maleevite (BaSi₂B₂O₈) / r2SCAN / atomic volume: 11.7 Å^3/atom; vs expt.: volume 11.57 Å³/atom (diffraction)
Se1 Te1 Zn2 (I4̄2d, no. 122) / r2SCAN+rVV10 / atomic volume: 25.1 Å^3/atom
Al16 O40 Ta1 Ti7 (Fmm2, no. 42) / r2SCAN / atomic volume: 10.2 Å^3/atom
Ge3 O9 Sb2 (P6₃/m, no. 176) / r2SCAN+rVV10 / atomic volume: 14.7 Å^3/atom; vs expt.: volume 14.83 Å³/atom (diffraction)
Ag1 In2 Zr1 (P4/mmm, no. 123) / r2SCAN / atomic volume: 20.8 Å^3/atom
Cu3 Ga1 Te4 (I4̄2m, no. 121) / r2SCAN+rVV10 / atomic volume: 25.6 Å^3/atom
Tb2C2Te (C2/c) / r2SCAN / atomic volume: 20.3 Å^3/atom
Bi3 S6 Sb1 (R3m, no. 160) / HSE06+D3 / atomic volume: 24.4 Å^3/atom